Calculated properties

With MACE-MPA-0 (machine-learned potential), we obtain for Rh$_2$S$_3$ (R$\bar{3}$c, No. 167) (remark: without LO-TO splitting) a highest optical phonon frequency at Γ of 305 1/cm.
With SevenNet-0 (machine-learned potential), we obtain for Mn$_2$SSe (R$\bar{3}$m, No. 166) (remark: without LO-TO splitting) a highest optical phonon frequency at Γ of 226 1/cm.
With SevenNet-l3i5 (machine-learned potential), we obtain for CoAl (Pm-3m) (on the lattice of RuAl) (remark: without LO-TO splitting) a highest optical phonon frequency at Γ of 210 1/cm.
With SevenNet-0 (machine-learned potential), we obtain for NiSi (Pmmn) (remark: doubtful: it relaxed to a cell whose proportions differ from the given one's by over 8%; without LO-TO splitting) a highest optical phonon frequency at Γ of 427 1/cm. In experiments on NiSi (Pnma), the highest zone-centre phonon is 398 cm⁻¹ (film, Raman scattering at room temperature).
Calculations on delafossite LuAgO$_2$ (+1.5% uniaxial strain along [11-20]) with PET-OMat-S (machine-learned potential) (remark: without LO-TO splitting) yield a highest optical phonon frequency at Γ of 596 1/cm.
Calculations on KO$_4$I (I4$_1$/a, No. 88) with MACE-MPA-0 (machine-learned potential) (remark: without LO-TO splitting) yield a highest optical phonon frequency at Γ of 798 1/cm.
With PBEsol, we obtain for NiZnGe2 (P-3m1) (remark: without LO-TO splitting) a highest optical phonon frequency at Γ of 269 1/cm.
Calculations on Si$_3$Ge$_5$ (Pmm2, No. 25) (+0.75% biaxial strain in the (100) plane) with GFN1-xTB (tight binding) (remark: without LO-TO splitting) yield a highest optical phonon frequency at Γ of 390 1/cm.
Calculations on TlAg$_2$I$_3$ (Cmcm, No. 63) (on the lattice of CsAg2I3) with PBEsol (remark: without LO-TO splitting) yield a highest optical phonon frequency at Γ of 160 1/cm.
With MACE-MPA-0 (machine-learned potential), we obtain for BaZr3O6 (P4/mmm) (remark: without LO-TO splitting) a highest optical phonon frequency at Γ of 734 1/cm.
Calculations on Ta2O5 (Pmmn) with PBE (remark: without LO-TO splitting) yield a highest optical phonon frequency at Γ of 973 1/cm.
With rVV10, we obtain for ScGe$_2$SbSe$_5$ (P3m1, No. 156) (remark: without LO-TO splitting) a highest optical phonon frequency at Γ of 249 1/cm.
Calculations on MgTe (P6$_3$mc, No. 186) (+1% uniaxial strain along [11-20]) with PBEsol (remark: without LO-TO splitting) yield a highest optical phonon frequency at Γ of 275 1/cm.
Calculations on Au$_8$O$_3$S (P$\bar{4}$2m, No. 111) with MACE-MPA-0 (machine-learned potential) (remark: without LO-TO splitting) yield a highest optical phonon frequency at Γ of 444 1/cm.
Calculations on a 2D slab of WSeTe (+1.2% biaxial strain in its plane) with Stillinger-Weber (force field) (remark: without LO-TO splitting) yield a highest optical phonon frequency at Γ of 343 1/cm.
Calculations on ZrPt$_2$Se$_6$ (P$\bar{3}$m1, No. 164) with GFN1-xTB (tight binding) (remark: doubtful: it relaxed to a cell whose proportions differ from the given one's by over 8%; without LO-TO splitting) yield a highest optical phonon frequency at Γ of 216 1/cm.
With MACE-MPA-0 (machine-learned potential), we obtain for HgZnSeTe (R3m, No. 160) (on the lattice of CdZnSeTe) (remark: without LO-TO splitting) a highest optical phonon frequency at Γ of 186 1/cm.
Calculations on ZrNb$_4$N$_5$ (Immm, No. 71) with PET-MAD-S 1.6 (machine-learned potential) (remark: without LO-TO splitting) yield a highest optical phonon frequency at Γ of 564 1/cm.
Calculations on Cd$_2$InO (Cmcm, No. 63) with PBE (remark: without LO-TO splitting) yield a highest optical phonon frequency at Γ of 358 1/cm.
Calculations on 1T-HfS2 (P-3m1) (+1% uniaxial strain along [1-100]) with PBE+D3(BJ) (remark: without LO-TO splitting) yield a highest optical phonon frequency at Γ of 329 1/cm. When unstrained HfS2 (P-3m1) is measured, the highest zone-centre phonon is 336 cm⁻¹ (single crystal, Raman scattering).
Calculations on HfO$_2$ (P4$_2$/nmc, No. 137) (+2% biaxial strain in the (001) plane) with CHGNet 0.3.0 (machine-learned potential) (remark: without LO-TO splitting) yield a highest optical phonon frequency at Γ of 616 1/cm. In the lab, unstrained HfO2 (monoclinic, P21/c) shows a highest zone-centre phonon of 774 cm⁻¹ (highest Raman-active mode, Raman spectroscopy).
With PBEsol, we obtain for AlGaP2 (P-4m2) (remark: without LO-TO splitting) a highest optical phonon frequency at Γ of 434 1/cm.
With PBE, we obtain for LiPbAs (P4$_2$/mmc, No. 131) (remark: without LO-TO splitting) a highest optical phonon frequency at Γ of 519 1/cm.
Calculations on α-Ti (P63/mmc) (+1.5% uniaxial strain along [1-100]) with MEAM (force field) (remark: without LO-TO splitting) yield a highest optical phonon frequency at Γ of 256 1/cm.
With PBE, we obtain for NaAuTe (P4/nmm, No. 129) (remark: without LO-TO splitting) a highest optical phonon frequency at Γ of 144 1/cm.
Calculations on Pt2Mo-type VNi$_2$ (-1% uniaxial strain along [100]) with PBEsol (remark: without LO-TO splitting) yield a highest optical phonon frequency at Γ of 281 1/cm.
Calculations on CrW$_2$NbC$_4$ (Pmm2, No. 25) with MACE-MPA-0 (machine-learned potential) (remark: without LO-TO splitting) yield a highest optical phonon frequency at Γ of 616 1/cm.
With PBE, we obtain for WC-type NbN (remark: without LO-TO splitting) a highest optical phonon frequency at Γ of 516 1/cm.
Calculations on Ga4Al3As6Bi (I-4m2) with MACE-MPA-0 (machine-learned potential) (remark: without LO-TO splitting) yield a highest optical phonon frequency at Γ of 335 1/cm.
Calculations on K$_4$CdP$_2$ (R$\bar{3}$m, No. 166) (+3% uniaxial strain along [0001], other dimensions held) with LDA (remark: without LO-TO splitting) yield a highest optical phonon frequency at Γ of 339 1/cm. In experiments on unstrained K4CdP2 (R-3m), the highest zone-centre phonon is 355 cm⁻¹ (powder, far-infrared absorption).
Calculations on zinc-blende GaAs (F-43m) (+1.5% shear strain between [110] and [001]) with PBEsol (remark: without LO-TO splitting) yield a highest optical phonon frequency at Γ of 265 1/cm. As measured, unstrained GaAs (F-43m) has a highest zone-centre phonon of 269.1 cm⁻¹ (polycrystal, 295 K, micro-Raman).
Calculations on L10 NiFe (P4/mmm) with r²SCAN (remark: without LO-TO splitting) yield a highest optical phonon frequency at Γ of 306 1/cm.